r²SCAN+rVV10 predicts that GdIn3 (Pm-3m) has a lattice parameter along the a axis of 4.602 angstrom. In experiments on it, a = 4.606 Å (powder, 297 K, X-ray diffraction).

B3LYP gives bismuth zinc oxyborate (Pba2) (single point on the r2SCAN geometry) a computed minimum direct energy gap of 4.38 eV.

hybrid DFT (HSE06) gives K$_2$AgVS$_4$ (Fddd) (after r2SCAN+rVV10 structural relaxation) a computed minimum direct energy gap of 2.40 eV.

SCAN predicts that Ti$_2$GeC MAX phase has a lattice parameter along the a axis of 3.073 angstrom and a cell parameter along the c axis of 12.875 angstrom. Experiment gives it a = 3.07, c = 12.93 Å (MAX phase).

r²SCAN0 predicts that orthorhombic germanium disulfide has a formation enthalpy of -0.43 eV atom⁻¹. As measured, GeS2 (P21/c) has a formation enthalpy of -125 kJ/mol (at 298 K, by fluorine bomb calorimetry).

vdW-DF-cx gives Zr$_2$InC MAX phase a lattice parameter along the a axis of 3.336 angstrom and a cell parameter along the c axis of 14.945 angstrom. As measured, it has a = 3.349 Å (powder, X-ray diffraction).

HSEsol gives YGa$_2$ (P6/mmm) a formation enthalpy of -0.79 eV atom⁻¹. Experimentally, it has a formation enthalpy of -204 kJ/mol (give or take 0.024, by direct synthesis calorimetry).

r²SCANh gives RbAuI3 (C2/m) a computed minimum direct energy gap of 1.51 eV.

vdW-DF-cx predicts that thorium oxyselenide (P4/nmm) has a V/N of 18.8 Å³/atom. Experiment gives it a volume of 18.88 Å³/atom (100 K, diffraction).

DFT (r2SCAN) gives B1 lanthanum monosulfide a bulk modulus of 85 GPa. Experimentally, it has a bulk modulus of 89 GPa (powder, synchrotron X-ray diffraction in a diamond anvil cell).

vdW-DF3-opt2 predicts that chalcopyrite CdGeP2 (I-42d) has a V/N of 22.6 Å³/atom. Measurements on CdGeP2 (I-42d) find a volume of 22.15 Å³/atom (diffraction).

r²SCAN+rVV10 predicts that YbCl2 (Pbca) has a computed minimum direct energy gap of 1.36 eV.

r²SCAN+rVV10 gives D022 vanadium trialuminide (I4/mmm) an energy of cohesion of 4.37 eV atom⁻¹.

PBE0 predicts that Ca12Al14O33 (I-4) (on the r2SCAN structure) has a computed E$_{gap}$ of 3.91 eV. Measurements on Ca12Al14O33 (I-43d) find a band gap of 6.5 eV (undoped insulator, to cage conduction band).

revTPSS predicts that wurtzite ZnS (P63mc) has a lattice parameter along the a axis of 3.825 angstrom and a cell parameter along the c axis of 6.259 angstrom. Experimentally, ZnS (P63mc) has a = 3.814, c = 6.258 Å (wurtzite, metastable phase, stable above 1020 C).

r²SCAN0 predicts that potassium ferrite (Pbca) has a computed minimum direct energy gap of 6.08 eV.

r²SCAN+D4 predicts that helvine (Be$_3$Mn$_4$Si$_3$O$_{12}$S) has a single-crystal elastic constant C33 of 172 GPa, a single-crystal elastic constant C44 of 54.6 GPa and a single-crystal elastic constant C66 of 54.6 GPa.

PBE+D3 gives cubic spinel cadmium indate a V/N of 14.2 Å³/atom. In the lab, it shows a volume of 13.75 Å³/atom (diffraction).

evGW0 gives Ba3Bi2TeO9 (P-3c1) (on the r2SCAN structure) a computed E$_{gap}$ of 3.72 eV.

DFT-PBE predicts that perovskite yttrium orthoferrite has a V/N of 11.4 Å³/atom. Measurements on it find a volume of 11.19 Å³/atom (diffraction).

DFT (r2SCAN) gives double perovskite Ca$_2$AlTaO$_6$ a high-frequency dielectric constant ε$_∞$ of 3.99.

LAK gives zinc-blende indium phosphide (F-43m) a shear modulus (isotropic average) of 35.4 GPa, an isotropic Young's modulus of 90.4 GPa, a polycrystalline Poisson's ratio ν of 0.276, a single-crystal elastic constant C11 of 97.9 GPa, a single-crystal elastic constant C12 of 52.1 GPa and a single-crystal elastic constant C13 of 52.1 GPa. Experimentally, InP (F-43m) has a shear modulus of 36.5 GPa (zincblende, isotropic polycrystal average), a Young's modulus of 89 GPa, a Poisson's ratio of 0.36, a C11 of 102.2 GPa (zinc blende, 300 K) and a C12 of 56.1 GPa (zincblende, 300 K).

RPA predicts that AlB2-type magnesium diboride (P6/mmm) (single point on the r2SCAN geometry) has a formation enthalpy of -0.18 eV atom⁻¹. In the lab, MgB2 (P6/mmm) shows a formation enthalpy of -55.66 kJ/mol (calorimetry).

vdW-DF3-opt2 predicts that rock-salt CsH (Fm-3m) has a lattice parameter along the a axis of 6.278 angstrom. In experiments on CsH (Fm-3m), a = 6.39 Å (powder, 300 K).